First-principles data

PBEsol+SOC run on rhombohedral PtF₃ (R3̄c) finished: density of states within about 0.4 eV of the Fermi level = 0.543 states/eV per atom
r²SCAN+D3(BJ) run on 1T-ZrS₂ (remark: without LO-TO splitting) finished: top optical phonon = 330 cm⁻¹ [measured: highest zone-centre phonon 334 cm⁻¹ (1T trigonal, 300 K, micro-Raman spectroscopy)]